Al3NiPt4 (space group P3m1, trigonal) by MACE-MPA-0 (machine-learned potential) -> volume 15 Å³/atom
PbSiH8 (space group Amm2, orthorhombic) by PBE (remark: doubtful: it relaxed to a cell whose proportions differ from the given one's by over 8%) -> ΔEf 0.3 eV atom⁻¹
BiCs3SbBr9 (space group P3m1, trigonal) by PBEsol -> ΔEf -1.5 eV atom⁻¹
palladium (space group I4/mmm, tetragonal) by PBE -> calculated band gap 0.0 eV; vs expt.: Pd (Fm-3m): band gap 0 eV (a metal, no gap)
SiSn (space group F-43m) by LAK -> calculated band gap 1.0 eV
PtSnNbS6 (space group Cm, monoclinic) by vdW-DF-cx -> DOS within ~0.2 eV of EF 0.412 states/eV per atom
SrSeS (space group Cc, monoclinic) by LDA -> ΔEf -1.5 eV atom⁻¹
cubic perovskite PTO by PET-OMAD-S+D3(BJ) (machine-learned potential) -> volume 12 Å³/atom; vs expt.: PbTiO3 (P4mm): volume 12.68 Å³/atom (298 K, diffraction)
cubic calcium tin oxide by rigid-ion Morse (force field) (remark: without LO-TO splitting) -> highest-frequency Γ mode without LO–TO splitting 780 cm^-1
ZrTiGe2Si2 (space group F222) by PET-OMat-S (machine-learned potential) -> lowest zone-centre optic mode frequency (negative when imaginary) 109.8 cm^-1
ferroelectric orthorhombic hafnia, uniaxial strain ∥ [010]: +1.6%, transverse dimensions constant by PBEsol -> effective mass of electrons 1.79 m_e
Fe2Mn2N (space group Cmmm, orthorhombic), [001] axis strained uniaxially by -1.5% by optB88-vdW -> net spin moment 1.1 μ_B/atom